MoSeF₇ (space group P3̄m1) was studied in r2SCAN+U+rVV10, where its volume equals 16 A^3/atom. Sb4Se5S (space group Pmn21) was studied in r2SCAN+rVV10, where its ΔHf equals -0.3 eV per atom. CoBe (space group Pm3̄m) was studied in r2SCAN, where its ρ_calc equals 6.62 g/cm³, its cohesive energy (E_coh) equals 4.44 eV per atom and its density of states at the Fermi energy equals 0.848 per eV per atom. Experiment gives it a density of 6.307 g/cm³ (X-ray density). Bi₂CoSnO₆ (space group P1̄) was studied in r2SCAN+U+rVV10, where its largest local moment equals 2.52 μB, its magnetisation μ0M equals 0.00 T and its energy gain of the FM state over the most stable alternative spin configuration equals -5.4 meV per magnetic atom. Within r2SCAN, a (130)-oriented surface of Fe₉Si (space group I4₁/a) is found to have a surface energy of 2.5 J m⁻². Within r2SCAN+U, Ni₂PtO₄ (space group P222₁) is found to have a largest local moment of 1.67 μB, a magnetisation μ0M of 0.00 T and an energy gain of the FM state over the most stable alternative spin configuration of -31 meV per magnetic atom. Within r2SCAN+U, Sr3V5O12 (space group Ia-3d) is found to have an energy gain ΔE of the spin-spiral (SS) state vs. the lowest collinear state of 0.0 meV per magnetic atom, a portion of the energy cost of twisting the magnetic order offset by frustrated couplings of 15 %, a deviation from collinearity of the nearest mutually rotated spins in the spin spiral of 0.00 ° and a magnitude of the spin-spiral wave vector q of 0 ° per nm. Within r2SCAN+rVV10, CuTiSbS₄ (space group P3m1) (remark: the magnetic order is undecided) is found to have a magnetic moment per atom of 0.0 μB per atom. Within r2SCAN, Cu₂MoO₆ (space group Pbcn) is found to have a ΔHf of -1.2 eV per atom. AgTiVO₅ (space group I4/mmm) was studied in r2SCAN, where its volume equals 17 A^3/atom. MgGa₂SiAs₄ (space group I4̄2m) (start: r²SCAN, carriers: electrons) was studied in G₀W₀@r2SCAN, where its minimum eigenvalue of the G0W0 electron effective mass tensor equals 0.13 m_0, its G₀W₀ conduction-band effective mass in the heavy-mass direction equals 0.20 m_0, its assured m*_DOS,e (G₀W₀) equals 0.13 m_0, its G₀W₀ conduction-band complexity factor equals 1.1 and its assured electron complexity factor (G0W0) equals 0.9. Within r2SCAN+rVV10, FeCuAsI (space group P2₁/m) is found to have a ρ_calc of 6.59 g/cm³, a signed distance to the hull of all other phases (positive above) of 148 meV per atom, a cohesive energy (E_coh) of 3.44 eV per atom and a density of states at the Fermi energy of 0.33 per eV per atom. Within r2SCAN+U, CoPdZrO₆ (space group P2₁) (remark: the magnetic order is undecided) is found to have a largest local moment of 0.39 μB, a magnetisation μ0M of 0.13 T, an absolute DOS spin polarization at EF of 100 % and an energy gain of the FM state over the most stable alternative spin configuration of 0.0 meV per magnetic atom. Sr₅GeP₂ (space group Pna2₁) was studied in r2SCAN, where its ρ_calc equals 3.75 g/cm³, its signed distance to the hull of all other phases (positive above) equals 27 meV per atom and its cohesive energy (E_coh) equals 3.46 eV per atom. CaCd₂P₂ (space group P3̄m1) was studied in r2SCAN, where its ρ_calc equals 4.85 g/cm³, its signed distance to the hull of all other phases (positive above) equals -101 meV per atom and its cohesive energy (E_coh) equals 2.93 eV per atom. When it is measured, the density is 4.87 g/cm³ (CaAl2Si2 type, X-ray density, X-ray diffraction). MgRu₂O₆ (space group P4₂/mnm) was studied in r2SCAN, where its ΔHf equals -1.5 eV per atom. SmRu₂B₂ (space group Fddd) was studied in r2SCAN (remark: 4f moments left out), where its magnetic moment per atom equals 0.0 μB per atom. Within r2SCAN+rVV10, Sn₃Se₇ (space group P1̄) is found to have a volume of 27 A^3/atom. The (11-1) surface of NaCdInSb2 (space group P2/m) was studied in r2SCAN+rVV10, where its surface energy equals 0.4 J m⁻². CaSn₂Se₄F₂ (space group Aea2) was studied in r2SCAN, where its volume equals 23 A^3/atom. Within r2SCAN, AuGaHfO₃ (space group P2₁/c) is found to have a calculated Eg (direct) of 0.64 eV. AgInTe2 (space group P-4m2) was studied in r2SCAN, where its bulk modulus equals 42 GPa. As measured, AgInTe2 (I-42d) has a bulk modulus of 34.01 GPa (powder). RbKAgO(NO₃) (space group Pca2₁) was studied in r2SCAN, where its ρ_calc equals 3.63 g/cm³, its signed distance to the hull of all other phases (positive above) equals 65 meV per atom and its cohesive energy (E_coh) equals 3.49 eV per atom. A (001)-oriented surface of Mo₄O₅ (space group I4₁/amd) was studied in r2SCAN, where its surface energy equals 3.1 J m⁻². Within r2SCAN+rVV10, NiFe2V4B7N7Br6Cl8 (space group P1) is found to have a ρ_calc of 3.56 g/cm³, a signed distance to the hull of all other phases (positive above) of 32 meV per atom and a cohesive energy (E_coh) of 5.08 eV per atom. Within r2SCAN+rVV10, LiSbS2 (space group P-3m1) is found to have a ρ_calc of 3.92 g/cm³, a signed distance to the hull of all other phases (positive above) of 84 meV per atom and a cohesive energy (E_coh) of 3.34 eV per atom. NbCrCo₂ (space group Cmcm) (spin-paired calculation) was studied in r2SCAN, where its volume equals 12 A^3/atom. CoZn (space group Pnma) was studied in PBEsol, where its ρ_calc equals 8.92 g/cm³, its signed distance to the hull of all other phases (positive above) equals 91 meV per atom and its density of states at the Fermi energy equals 1.05 per eV per atom. LiInGe₂ (space group P6₃/mmc) was studied in r2SCAN, where its ΔHf equals -0.1 eV per atom. Ta₃Si₂ (space group P4/mbm) was studied in r2SCAN, where its magnetic moment per atom equals 0.0 μB per atom. AuRuO₂ (space group C2/m) was studied in r2SCAN, where its largest local moment equals 0.97 μB, its magnetisation μ0M equals 0.01 T and its absolute DOS spin polarization at EF equals 1 %. Within HSE06, K3CuSb2 (space group C2/c) is found to have a calculated energy gap of 1.1 eV.